Calculations on a slab model of the (11-20) surface of MgZn₂P₂ (~8 Å thick, indexed on the ordered crystal's axes, outermost Zn replaced by Cd) with HSE06 hybrid DFT yield a computed band gap of 1.01 eV. Calculations on a P-on-Se substitution (P_Se) (site 3 of 4) in Ga₈Te₃Se₄S (space group No. 1) (1-in-8 replacement) with M06-SX yield a computed widest gap near the Fermi level of 0.875 eV and a computed gap between filled and empty levels of 0.000 eV. Calculations on Mn₅ZnGa₄ (space group No. 123) with DFT-LDA yield a magnetic moment of 1.24 μB per atom. Calculations on neutral Fe on the Ge site (Fe_Ge) (site 2 of 3) in MgFe₆Ge₆ (space group No. 191) (39-atom cell, chemical potentials of the pure elements) with DFT (PBEsol) yield a formation energy of 0.98 eV. With rev-vdW-DF2, we obtain for a Zn₂WMoN₄(11-20) slab (space group No. 187) (thickness t = 4.3 Å) (remark: doubtful: it includes the strain energy of another functional's geometry) a surface energy of 2.68 J/m². Calculations on Mg₂Zn₄SeTe₅ (space group No. 156) with r2SCAN meta-GGA yield a computed widest gap near the Fermi level of 1.341 eV and a computed gap between filled and empty levels of 1.341 eV. With r2SCAN meta-GGA, we obtain for TiMoSi₂C₄ (space group No. 156) a lattice constant a of 3.163 Å and a lattice constant c of 10.79 Å. With MACE-MPA-0+D3(BJ) (machine-learned potential), we obtain for Cd₃Zn₂SSe₄ (space group No. 160) a volume of 25.6 Å³ per atom. With HSEsol, we obtain for the (110) surface of WFe2Al (space group P4/mmm) (4.0 Å film) a density of states within about 0.2 eV of the Fermi level of 0.361 states/eV per atom, a spin polarisation near the Fermi level of 34.26 % and a largest spin moment on one atom of 2.951 μB. With DFT (PBEsol), we obtain for Zr₂Ru₂IrRh₃ (space group No. 69) a formation energy of -0.52 eV per atom. Calculations on a sheet of ScSiTe3 (space group P-31m) (1 layer) with r2SCAN+D3(BJ) yield a cleavage energy of 0.28 J/m². Calculations on Bi substituting for Se (next to 1 Se) in LaSe2 (space group P21/c) (1 in 16) with AM05 yield a computed gap between filled and empty levels of 0.000 eV. With r2SCAN+SOC, we obtain for a neutral missing Sn atom (v_Sn) in Sc₅Sn₃ (space group No. 193) (32-atom supercell) a density of states within about 0.4 eV of the Fermi level of 0.780 states/eV per atom. With v2-sregTM, we obtain for Y₂MnGa₈ (space group No. 65) a density of states within about 0.4 eV of the Fermi level of 0.433 states/eV per atom, a spin polarisation near the Fermi level of -25.87 % and a largest spin moment on one atom of 1.956 μB. With r2SCAN meta-GGA, we obtain for Nb5W2 (space group I4/mmm) a density of states within about 0.4 eV of the Fermi level of 0.959 states/eV per atom. Calculations on a Cd-on-Zn substitution (Cd_Zn) in Y₂ZnAl (space group No. 38) (1-in-6 replacement) with HSE12s yield a density of states within about 0.4 eV of the Fermi level of 0.758 states/eV per atom. With r2SCAN+D3(BJ), we obtain for BaMg2Ag2Ga2 (space group R-3m) a density of states within about 0.4 eV of the Fermi level of 0.504 states/eV per atom. Calculations on a Hg-on-Zn substitution (Hg_Zn) (site 1 of 2) in ordered Cd₀.₂Zn₀.₈O (space group No. 119) (1-in-20 replacement) with DFT (PBEsol) yield a substitution energy of 2.66 eV. With r2SCAN meta-GGA, we obtain for a Cd-on-In substitution (Cd_In) in ordered In₀.₅Al₀.₅P (space group No. 122) (1-in-8 replacement) a lattice constant a of 5.670 Å, a lattice constant c of 11.38 Å, a mean distance from the doped site to its 4 nearest neighbours of 2.568 Å and a change in volume per atom of -0.010 %. With r2SCAN+D3(BJ), we obtain for a P-on-Se substitution (P_Se) (site 2 of 5) in In₇GaTe₃Se₅ (space group No. 156) (1-in-15 replacement) (remark: doubtful: the moment doesn't fit the electron count, so bands are partly filled on this k-mesh) a net spin moment of the cell of 0.556 μB and a largest spin moment on one atom of 0.131 μB. Calculations on SbScO₃ (space group No. 160) with DFT (PBEsol) yield a shear modulus (Hill average) of 34.25 GPa, a Young's modulus (Hill average) of 90.79 GPa, an elastic constant C11 of 179.9 GPa, an elastic constant C12 of 94.89 GPa, an elastic constant C13 of 44.10 GPa and an elastic constant C33 of 104.6 GPa. Calculations on Hf₃Sc₃Ru₄Ni₂ (space group No. 139) with r2SCAN meta-GGA yield a formation energy of -0.69 eV per atom. Calculations on tetragonal tungsten(VI) oxide (space group No. 130) with HSE03 (remark: doubtful: the cell's symmetry or starting geometry may have kept it from a lower structure) yield a computed band gap of 1.45 eV. In the lab, WO3 (P21/c) shows a band gap of 2.7 eV (n-type). With DFT-LDA, we obtain for a Pt₂PdIn₄(10-11) slab (space group No. 166) (thickness t = 3.6 Å) (remark: doubtful: the k-mesh, or the interpolation on it, may be too coarse) a density of states within about 0.2 eV of the Fermi level of 0.442 states/eV per atom. With DFT-LDA, we obtain for In₂GaTeSe₂ (space group No. 8) a computed band gap of 0.31 eV. With r2SCAN meta-GGA, we obtain for Mn substituting for Mo in WMoSi2 (space group P4mm) (1 in 8) a lattice constant a of 3.160 Å, a lattice constant c of 5.525 Å, a mean distance from the doped site to its 14 nearest neighbours of 2.800 Å and a change in volume per atom of -1.151 %. Calculations on Mg₂Er Laves phase with DFT (PBEsol) yield a volume of 26.1 Å³ per atom. When it is measured, the volume is 25.20 Å³/atom (diffraction). Calculations on an Ag-on-Au substitution (Ag_Au) (5-fold site) in Ba₂Au₃Zn₄Ge (space group No. 115) (16.7% Ag-doped) with HSEsol yield a density of states within about 0.4 eV of the Fermi level of 0.372 states/eV per atom. With AM05, we obtain for a neutral missing N atom (v_N) in Ba₂AuN₂ (space group No. 2) (30-atom supercell) a density of states within about 0.4 eV of the Fermi level of 0.498 states/eV per atom. With DFT (PBEsol), we obtain for a Si-on-B substitution (Si_B) in RaB₂PbO₆ (space group No. 148) (1-in-8 replacement) a net spin moment of the cell of 1 μB and a largest spin moment on one atom of 0.150 μB. Calculations on a K₂HgTe₂(001) slab (space group No. 12) (thickness t = 8.4 Å) with DFT (PBEsol) yield an electron affinity of 2.12 eV. With DFT (PBEsol), we obtain for Ba₂MgGa₂As₄ (space group No. 12) a formation energy of -0.73 eV per atom.